At the HSE06 level, AlIn3O4 [Amm2] shows a calculated band gap of 2.26 eV. At the HSE06+D3(BJ) level, Nb2VS6 [P-31m] shows a calculated band gap of 0.00 eV. At the HSE06+D3(BJ) level, HfTaTi2Se8 [C2/m] shows a calculated band gap of 0.00 eV. Experiment gives bulk BeGeN2 (Pmc21) a band gap of 4.9 eV (powder, diffuse reflectance). According to r2SCAN, the (110) surface of chalcopyrite BeGeN2 (5.9 Å film) has a calculated band gap of 2.47 eV. According to rev-vdW-DF2, a two-dimensional (2D) nanosheet of Ge2Sb2Se5 [P-3m1] (1 layer) has a calculated band gap of 0.61 eV. At the HSE06 level, IrNiSn4 [P4/mmm] shows a calculated band gap of 0.00 eV. In the lab, bulk KTaN2 (Pbca) shows a band gap of 2.5 eV (powder, diffuse reflectance). At the HSE06 level, the (110) surface of KTaN2 [I-42d] (4.1 Å film) shows a calculated band gap of 1.79 eV. According to HSE06, the (010) surface of GaAlAsSb [Pmc2_1] (14.4 Å film) has a calculated band gap of 0.93 eV.